We ran PBEsol on altaite (lead telluride) (remark: without LO-TO splitting) and found that its ω_max(Γ) is 45 cm-1. When it is measured, the highest zone-centre phonon is 25.81 cm⁻¹ (rocksalt, single crystal, 100 K, inelastic neutron scattering).
When hexagonal lithium phosphide is calculated with LDA, the hole effective mass (harmonic mean over directions) is 0.657 m_0.